Simulation summary

Zr6WPd (I4/mmm) was studied in GGA-PBEsol, where its cell volume per atom equals 20.1 Å³ per atom.
C4H6N2O4 (P-1) (at p = 1 GPa) was studied in r²SCAN+D3(BJ)-ATM, where its cell volume per atom equals 8.3 Å³ per atom. In the lab, C4H6N2O4 (P-1) at ambient pressure shows a volume of 9.08 Å³/atom (150 K, diffraction).
Within GAM, Hg4CdSe2Te3 (R3m) is found to have a cell volume per atom of 36.5 Å³ per atom.
Within MACE-MPA-0 (machine-learned potential), W5V3 (Cmmm) is found to have a cell volume per atom of 15.1 Å³ per atom.
Within GGA-PBEsol, LiAgAl2Sn2Se8 (Imm2) (under uniaxial strain of +1.5% in the [001] direction) is found to have a cell volume per atom of 23.3 Å³ per atom.
CsCrTe2 (R3m) (under biaxial strain of +1% in the (0001) plane) was studied in WC, where its cell volume per atom equals 31.4 Å³ per atom.
Within PET-OMat-S (machine-learned potential), RuWO5 (Amm2) (under biaxial strain of +1.5% in the (100) plane) is found to have a cell volume per atom of 13.8 Å³ per atom.
C3H3BrN2O3 (P21/m) was studied in MACE-MPA-0+D3(BJ) (machine-learned potential), where its cell volume per atom equals 13.2 Å³ per atom.
Within HSE06+D3, C24H12 (P21/c) is found to have a cell volume per atom of 9.7 Å³ per atom. Experiment gives C24H12 (P21/c) a volume of 9.85 Å³/atom (diffraction).
C8H7SbTe2 (P21) (-1% biaxial strain in the (001) plane) was studied in rVV10, where its cell volume per atom equals 14.1 Å³ per atom.
Within GFN1-xTB (tight binding), tungstenite (WS2) (P63/mmc) (remark: doubtful: it relaxed to a cell whose proportions differ from the given one's by over 8%) is found to have a cell volume per atom of 17.1 Å³ per atom. Measurements on it find a volume of 17.68 Å³/atom (diffraction).
Ti5Tl3 (Cmmm) was studied in PET-OMat-S (machine-learned potential), where its cell volume per atom equals 19.3 Å³ per atom.
Within GGA-PBEsol, SrLaCu2Sn12 (I4/mmm) is found to have a cell volume per atom of 27.0 Å³ per atom.
Within GGA-PBEsol, PdAuAl2 (P-3m1) is found to have a cell volume per atom of 17.2 Å³ per atom.
Within r²SCAN, MgCdZn4O6 (P3) (under biaxial strain of -1.5% in the (0001) plane) is found to have a cell volume per atom of 12.3 Å³ per atom.
Within r²SCAN, Rb2SrSn2S4 (C2/m) (under biaxial strain of -1% in the (001) plane) is found to have a cell volume per atom of 30.1 Å³ per atom.
Within GGA-PBEsol, NaAuSe2 (C2/m) is found to have a cell volume per atom of 25.8 Å³ per atom. Measurements on NaAuSe2 (P21/c) find a volume of 23.74 Å³/atom (diffraction).
Within EAM (force field), Co6CuAg (Pmm2) (at p = 7.5 GPa) is found to have a cell volume per atom of 11.6 Å³ per atom.
Rb3KHg2Pb2 (Pm) was studied in WC, where its cell volume per atom equals 39.0 Å³ per atom.
Mg3Hg2Se5 (I-4m2) (under biaxial strain of +0.75% in the (001) plane) was studied in MACE-MPA-0 (machine-learned potential), where its cell volume per atom equals 28.8 Å³ per atom.
Within r²SCAN, Co6Al (R-3) (at p = 3 GPa) is found to have a cell volume per atom of 11.1 Å³ per atom.
Within r²SCAN, Ag4CdHgSn2S4Se4 (P1) is found to have a cell volume per atom of 26.2 Å³ per atom.
Within GGA-PBEsol, V2GaSi (P63/mmc) is found to have a cell volume per atom of 14.7 Å³ per atom.
Within r²SCAN+D3(BJ), CuBiSeTe (R-3m) is found to have a cell volume per atom of 26.5 Å³ per atom.